Calculated properties

1. HfZrCa2O6 (P4mm): WC (remark: doubtful: it includes the strain energy of another functional's geometry) formation energy -3.29 eV per atom
2. molybdenum trioxide, 2D slab, in-plane strain: -1.5%, biaxial: GGA-PBE ionization energy 8.40 eV
3. CuCsO2 (Cmcm), ε_biax = +1.5% in the (001) plane: GGA-PBE (remark: doubtful) hole mass (harmonic mean over directions) 2.314 m_e
4. hafnium tetrachloride (P2/c): PBE+D3(BJ) lattice constant a 6.288 Å, lattice constant b 7.340 Å, lattice constant c 6.176 Å, density 3.942 g/cm³, mean distance to the nearest neighbour 2.384 Å, β of the conventional cell 108.8 °; vs observed: a = 6.327, b = 7.377, c = 6.2 Å (diffraction, on the paper's own axes), density = 3.9 g/cm³